Computed values

## hexagonal FeTe in P63/mmc, started as P63/mmc
DFT (LDA) results
net moment: 0.6 μB per atom

## Bi2SeTe2 in R-3m
HSEsol results
calculated band gap: 0.3 eV
measured: band gap 0.3 eV

## NbO2 (niobium dioxide), nanosheet
DFT-PBEsol results
mean distance to the nearest neighbour: 2.063 Å
height between the outermost atoms: 2.338 Å
lattice constant a: 2.945 Å
mean distance from the Nb site to its 6 nearest neighbours: 2.063 Å

## In3SbS2Se4 in Cm
PBE+D3(BJ) results
calculated smallest direct gap: 0.665 eV

## Ca2MgPbGe2 in P-4m2, (110) plane strained biaxially by -2.4%
MACE-MPA-0 (machine-learned potential) results
energy relative to the unstrained cell: 8.527 meV/atom
mean in-plane stress, positive in tension: -2.105 GPa

## WMoS4 in P-6m2
optB88-vdW results
remark: without LO-TO splitting
top optical phonon: 452 cm⁻¹

## IrCo3Si4 in R3
r2SCANh results
calculated band gap: 0.0 eV

## HfGeSi4N8 in Pm, +2.4% (001) biaxial strain, out-of-plane dimension fixed
SevenNet-l3i5 (machine-learned potential) results
energy relative to the unstrained cell: 17.20 meV/atom
mean in-plane stress, positive in tension: 9.251 GPa

## NbMoS3Se, sheet, -1% biaxial strain in its plane
DFT (LDA) results
remark: doubtful
work function: 6.2 eV

## TaS2 (tantalum disulfide), nanosheet, both in-plane lattice constants changed by -1.6%
DFT-PBEsol results
work function: 5.9 eV

## ZrHfSi2 in Pm
DFT-PBEsol results
volume: 17 Å³ per atom

## Au5Sb in R32
DFT-PBE results
remark: doubtful
lattice constant c: 14.02 Å

## gallium-II in I-43d, ε_[111] = +0.8%, uniaxial
DFT-r2SCAN results
calculated band gap: 0.0 eV
measured: unstrained Ga (phase not stated): band gap 0 eV (a metal, no gap)

## MnFeCoNi in Pmm2, ε_[100] = +0.8%, uniaxial
DFT-PBEsol results
lattice constant a: 2.495 Å
lattice constant b: 3.440 Å
lattice constant c: 4.943 Å
density: 8.941 g/cm³
mean distance to the nearest neighbour: 2.445 Å
shortest distance from Fe to its first shell of neighbours: 2.434 Å

## GeBi3SbTe7 in P3m1, ε_[11-20] = +1.2%, uniaxial
DFT (LDA) results
remark: doubtful: the gap is so narrow that the bands may be inverted
hole mass (harmonic mean over directions): 0.056 m_e

## Ge3Sn in P21/m, (001) plane strained biaxially by +1.6%
DFT-r2SCAN results
lattice constant a: 6.988 Å
lattice constant b: 4.200 Å
lattice constant c: 7.197 Å
density: 5.292 g/cm³
mean distance to the nearest neighbour: 2.543 Å
shortest distance from Sn to its first shell of neighbours: 2.597 Å

## InAlAsSb in Pmm2
DFT-PBE results
remark: doubtful: it includes the strain energy of another functional's geometry
energy of formation: 0.1 eV per atom

## Ge2C3 in R3m, in the Si2C3 lattice
DFT (LDA) results
density of states within about 0.2 eV of the Fermi level: 0.160 states/eV per atom

## CaCu5-type SrCu5
DFT-PBEsol results
lattice constant a: 5.158 Å
lattice constant c: 3.963 Å
density: 7.372 g/cm³
mean distance to the nearest neighbour: 2.562 Å
measured: a = 5.261, c = 4.058 Å (diffraction)

## ZrMoN2 in R-3m
PET-OMat-S (machine-learned potential) results
lowest optical phonon at the zone centre (negative if imaginary): 95.80 cm⁻¹

## Ca2ScSbO6 in I4/m, on the lattice of Ca2ScVO6
DFT-PBEsol results
calculated band gap: 4.3 eV

## Zn2Cd2SSeTe2 in Pmm2
WC results
calculated band gap: 0.4 eV

## Cu2AsBr in P3m1, +3% [11-20] uniaxial strain, lateral dimensions fixed
DFT-PBEsol results
mean distance to the nearest neighbour: 2.344 Å
shortest distance from Cu to its first shell of neighbours: 2.261 Å
longest distance from Cu to its first shell of neighbours: 2.490 Å

## Heusler ScCu2In in Fm-3m
DFT-r2SCAN results
density of states within about 0.2 eV of the Fermi level: 0.350 states/eV per atom
mean Fermi velocity: 6.394 10⁵ m/s

## rock-salt LiCl in Fm-3m
DFT-PBEsol results
static permittivity: 11
measured: static permittivity 11.05 (298 K, at 2 MHz)

## zinc-blende GeC in F-43m, +2% biaxial strain in the (001) plane
DFT-PBEsol results
static permittivity: 11

## InGaPSb in Cm
DFT (LDA) results
calculated band gap: 0.0 eV

## Fe2RhCoAl4 in P4/mmm
RPBE results
remark: doubtful
density of states within about 0.2 eV of the Fermi level: 0.643 states/eV per atom

## Sn3P2 in Pn-3m, in the Zn3P2 lattice
DFT-PBEsol results
remark: doubtful
density of states within about 0.2 eV of the Fermi level: 0.349 states/eV per atom

## RuGe2 in Cmce, (001) plane strained biaxially by +2%
PET-MAD-S 1.6 (machine-learned potential) results
volume: 16 Å³ per atom

## hexagonal Pd2Ge in P-62m, (0001) plane strained biaxially by +1.5%
DFT-PBEsol results
volume: 15 Å³ per atom

## InGa3Se4 in P3m1, (0001) plane strained biaxially by +2%
PBE+D3(BJ) results
energy relative to the unstrained cell: 5.926 meV/atom
mean in-plane stress, positive in tension: 1.852 GPa